DFT results

CdHgSe<sub>2</sub> in No. 156, (11-20) facet, 8.8 Å thick layer by HSEsol → electron affinity χ 4.53 eV
InGa2P3 in Cm, Mg substituting for In, under -3.6% of biaxial strain in the (11-20) plane ({110} on the underlying cubic axes), 25% Mg by r2SCAN → calculated largest E<sub>g</sub> near the Fermi energy 1.111 eV, calculated highest occupied to lowest unoccupied eigenvalue gap 0.000 eV
CdO in No. 216, (110) facet, 10.9 Å thick layer by RPBE+D3 (remark: doubtful: it includes the strain energy of another functional's geometry) → surface energy 0.91 J/m2; vs experimental value: CdO (Fm-3m): mean surface energy = 0.5 J/m² (rough surface enthalpy from heat of dissolution of powder, heat of solution calorimetry)
CoNi<sub>3</sub>Si<sub>4</sub> in No. 6, Al replacing Si (site 3 of 4), 1-in-16 replacement by PBEsol → mean density of states in a window of roughly ±0.4 eV centred on E<sub>F</sub> 0.294 states/eV per atom
MoN<sub>2</sub>Ti, slab model of the (10-10) surface, ~7 Å thick by r2SCAN → WF 4.31 eV
TaWMo2N4 in P3m1, neutral C interstitial, 32-atom cell by PBE → mean density of states in a window of roughly ±0.4 eV centred on E<sub>F</sub> 0.337 states/eV per atom
Ag3PO4 in P-43n by PBEsol → volume 13.3 A^3/atom; vs experimental value: volume = 13.68 Å³/atom (diffraction)
hcp Gd in P63/mmc, (0001) surface, 5.8 Å film by revPBE (remark: doubtful) → mean density of states in a window of roughly ±0.2 eV centred on E<sub>F</sub> 1.588 states/eV per atom, spin polarisation of the electronic states near the Fermi level 40.73 %
SiTe<sub>6</sub>Ti<sub>2</sub> in No. 12, (010) facet, 5.4 Å thick layer by revPBE → calculated energy band gap 0.00 eV
SSeZr in No. 156, two-dimensional crystal, 3-layer stack by HSE06@PBE → calculated E<sub>g</sub> (direct) 2.310 eV
MgO<sub>2</sub>Zn in No. 123, (110) facet, 8.5 Å thick layer by revPBE → calculated E<sub>g</sub> (direct) 2.523 eV; vs experimental value: MgO2Zn (alloy, P63mc): band gap = 4.5 eV (film)
AlMoRu<sub>2</sub> in No. 225, In replacing Al, 1-in-8 replacement by PBE → substitutional energy 1.92 eV